Simulation summary

| crystal | symmetry | case | expt. | functional | remark | calculated VBM–CBM gap [eV] |
|---|---|---|---|---|---|---|
| TiTaSi<sub>2</sub>(100) | No. 65 | 8.9-Å-thick slab | - | r²SCAN | - | 0.00 |
| SnZnAg<sub>2</sub>O<sub>4</sub>(010) | No. 12 | 8.0-Å-thick slab | - | HSE06 | doubtful: the step to a band edge, which was taken from another method's bands, may not hold here | 0.98 |
| PbBrI | P3m1 | sheet, 4 layers | - | WC | - | 1.98 |
| Hg<sub>3</sub>ZnNa<sub>4</sub>As<sub>4</sub> | No. 121 | - | - | PBEsol | - | 0.00 |
| LiCa4GaAs4 | Cm | (010) surface, 4.2 Å film | - | HSE06@PBE | - | 1.67 |
| Bi<sub>4</sub>P<sub>4</sub>TeS<sub>5</sub> | No. 10 | - | - | PBEsol | - | 0.00 |
| Zn<sub>2</sub>Hg<sub>3</sub>SeTe<sub>4</sub>(010) | No. 8 | 6.7-Å-thick slab | - | PBE | - | 1.00 |
| NiCo<sub>2</sub>Ir(110) | No. 47 | 6.3-Å-thick slab | - | PW91 | not the ground state | 0.00 |
| MnP-type PtSi(001) | - | 12.0-Å-thick slab | bulk PtSi (B31, Pnma): band gap 0 eV (a metal, no gap) | PBE | - | 0.00 |
| baddeleyite-type TaNO(010) | - | 5.1-Å-thick slab | bulk TaNO (P21/c): band gap 2.5 eV | HSE06@PBE | - | 1.80 |
| ZnMgO<sub>2</sub>(11-20) | No. 156 | 9.8-Å-thick slab | ZnMgO2 (alloy, P63mc): band gap 4.5 eV (film) | PBEsol+U | - | 2.28 |
| monoclinic HfO2 | P21/c | (010) surface, 5.2 Å film | bulk HfO2 (monoclinic, P21/c): band gap 6.0 eV (approximate) | PBE | - | 1.91 |
| Pb<sub>2</sub>STe(010) | No. 12 | 4.4-Å-thick slab | - | HSE06@PBE | - | 2.07 |
| TiO<sub>2</sub>(B) | - | (001) surface plane, 12.5-Å-thick slab | TiO2 (TiO2 (B), C2/m): band gap 3.0 eV (n-type) | PBEsol | - | 2.57 |
| MnFePdNi2Pt3 | Amm2 | - | - | PBEsol | - | 0.00 |
| Ga<sub>3</sub>InAs<sub>3</sub>Sb(010) | No. 8 | 10.4-Å-thick slab | - | PBE+D3 | - | 0.69 |
| SnSi<sub>2</sub>N<sub>4</sub>(010) | No. 11 | 7.6-Å-thick slab | - | HSE06@PBE | - | 1.13 |
| Ta3SeS5 | - | sheet | - | PBE | - | 0.00 |
| AlOCl | No. 59 | - | - | HSE06@PBE | - | 7.44 |
| Sc2InAlN4 | Pmm2 | - | - | HSE03 | - | 2.13 |
| AlGaN<sub>2</sub>(100) | No. 31 | 9.4-Å-thick slab | - | LDA | - | 2.45 |
| InBP2 | - | (11-20) film, about 7 Å thick (on the ordered crystal's own axes), with As for the outermost P | - | PBEsol | - | 0.54 |
| wurtzite ZnSe(10-10) | No. 186 | 3.5-Å-thick slab | bulk ZnSe (wurtzite, P63mc): band gap 2.8 eV (0 K, direct) | HSE06@PBE | - | 3.30 |
| Al<sub>2</sub>PAs(010) | No. 8 | 4.0-Å-thick slab | - | HSE06+D4 | - | 2.81 |